DFT results

Q: What does GFN1-xTB (tight binding) give for TaSi₅C₆ in P3m1, No. 156 (+2% (0001) biaxial strain)?
A: The average volume per atom is 12.1 Å^3/atom.

Task: estimate the SevenNet-l3i5 (machine-learned potential) result for YSc₄Al₂N₇ in I4mm, No. 107 (-2.4% (100) biaxial strain).
Answer: average volume per atom 11.0 Å^3/atom

Q: What does PBE+D3(BJ) give for Sb₂Te₃ in R3̄m, No. 166?
A: The average volume per atom is 31.4 Å^3/atom.
Experimentally, it has a volume of 31.97 Å³/atom (302 K, diffraction).

Task: estimate the r²SCAN result for NaAlSi in P4/nmm, No. 129 (+2.25% (001) biaxial strain).
Answer: average volume per atom 21.3 Å^3/atom
As measured, unstrained NaAlSi (P4/nmm) has a volume of 21.03 Å³/atom (diffraction).

Task: estimate the PBE result for VRe₇GeSi₁₃ in Cm, No. 8.
Answer: average volume per atom 14.0 Å^3/atom

Task: estimate the LAK result for Zr2SiGeO8 in Imm2.
Answer: average volume per atom 10.9 Å^3/atom

Task: estimate the PBE result for Ga3Al3P5As in Pmm2 (+0.5% uniaxial strain along [100]).
Answer: average volume per atom 21.4 Å^3/atom

Task: estimate the PET-OMat-S (machine-learned potential) result for Zn2SSe in P3m1.
Answer: average volume per atom 21.9 Å^3/atom

Q: What does PBE give for NaMgAs in P4/nmm, No. 129 (external pressure of 0.5 GPa)?
A: The average volume per atom is 23.4 Å^3/atom.
In the lab, NaMgAs (P4/nmm) at ambient pressure shows a volume of 23.18 Å³/atom (diffraction).

Task: estimate the PET-OMat-S (machine-learned potential) result for Ga₂InAlP₄ in P3m1, No. 156 (P3m1 atomic arrangement with 30% mixed pairs).
Answer: average volume per atom 22.2 Å^3/atom

Task: estimate the PET-OMAD-S (machine-learned potential) result for Al₂PAs in P3m1, No. 156.
Answer: average volume per atom 21.6 Å^3/atom

Task: estimate the MACE-MPA-0+D3(BJ) (machine-learned potential) result for Mo₃WS₅Se₃ in P3m1, No. 156 (-1.6% (0001) biaxial strain).
Answer: average volume per atom 18.2 Å^3/atom

Task: estimate the MACE-MPA-0 (machine-learned potential) result for CuAu-I-type PtMn (remark: doubtful: it relaxed to a cell whose proportions differ from the given one's by over 8%).
Answer: average volume per atom 15.0 Å^3/atom
As measured, it has a volume of 14.66 Å³/atom (diffraction).

Q: What does PBEsol give for rutile MoO₂?
A: The average volume per atom is 11.2 Å^3/atom.
As measured, it has a volume of 11.02 Å³/atom (diffraction).

Q: What does PET-OMAD-S+D3(BJ) (machine-learned potential) give for W₂Se₃S in Cm, No. 8 (+2.4% (001) biaxial strain)?
A: The average volume per atom is 18.9 Å^3/atom.

Q: What does PBEsol give for In₂Al₃P₂As₃ in R3m, No. 160?
A: The average volume per atom is 23.8 Å^3/atom.

Task: estimate the GFN1-xTB (tight binding) result for Si₂GeSn in P4̄m2, No. 115 (-0.75% (001) biaxial strain).
Answer: average volume per atom 24.8 Å^3/atom

Q: What does LDA give for L12 Ni₃Ge in Pm3̄m, No. 221?
A: The average volume per atom is 10.6 Å^3/atom.

Task: estimate the CHGNet 0.3.0 (machine-learned potential) result for CaCu5-type LaCo₅ in P6/mmm, No. 191.
Answer: average volume per atom 14.5 Å^3/atom
As measured, LaCo5 (P6/mmm) has a volume of 14.96 Å³/atom (diffraction).

Q: What does PBEsol give for Ga₆SbPTe₄ in C2/m, No. 12?
A: The average volume per atom is 23.4 Å^3/atom.

Task: estimate the PBE result for rhombohedral BiFeO₃ (-3% (101̄0) biaxial strain) (remark: not the ground state).
Answer: average volume per atom 12.0 Å^3/atom
Experiment gives unstrained BiFeO3 (R3c) a volume of 12.46 Å³/atom (298 K, diffraction).

Q: What does PBE give for Ta₂GaC MAX phase (uniaxial strain ε = +1% along [0001])?
A: The average volume per atom is 14.4 Å^3/atom.

Q: What does PBE give for Sr2ScNbO6 in Pmm2?
A: The average volume per atom is 13.8 Å^3/atom.

Q: What does r2SCAN+rVV10 give for ZrMoSe₃Te in P3m1, No. 156 (-1.6% (0001) biaxial strain)?
A: The average volume per atom is 23.6 Å^3/atom.

Task: estimate the PBEsol result for HfZrO₄ in P4̄m2, No. 115 (-2.25% (001) biaxial strain).
Answer: average volume per atom 10.6 Å^3/atom

Q: What does PBEsol give for CdNi₃O₄ in Pm3̄m, No. 221 (uniaxial strain ε = +0.5% along [111])?
A: The average volume per atom is 9.9 Å^3/atom.

Task: estimate the MACE-MPA-0 (machine-learned potential) result for Hf₃V₂N₅ in Immm, No. 71.
Answer: average volume per atom 10.8 Å^3/atom

Task: estimate the PBEsol result for RbLiTa₂O₆ in R32, No. 155.
Answer: average volume per atom 12.4 Å^3/atom

Q: What does PET-OMAD-S (machine-learned potential) give for MgZn₂O₃ in Cm, No. 8 (+0.75% (001) biaxial strain)?
A: The average volume per atom is 11.9 Å^3/atom.

Task: estimate the PBE result for rhombohedral Ni₃S₂.
Answer: average volume per atom 13.5 Å^3/atom
In the lab, Ni3S2 (R32) shows a volume of 13.60 Å³/atom (diffraction).

Q: What does MACE-MPA-0+D3(BJ) (machine-learned potential) give for ScIn₂AlO₆ in R3, No. 146?
A: The average volume per atom is 11.5 Å^3/atom.

Q: What does SevenNet-l3i5 (machine-learned potential) give for SnSi2O6 in C222 (at 7.5 GPa)?
A: The average volume per atom is 14.9 Å^3/atom.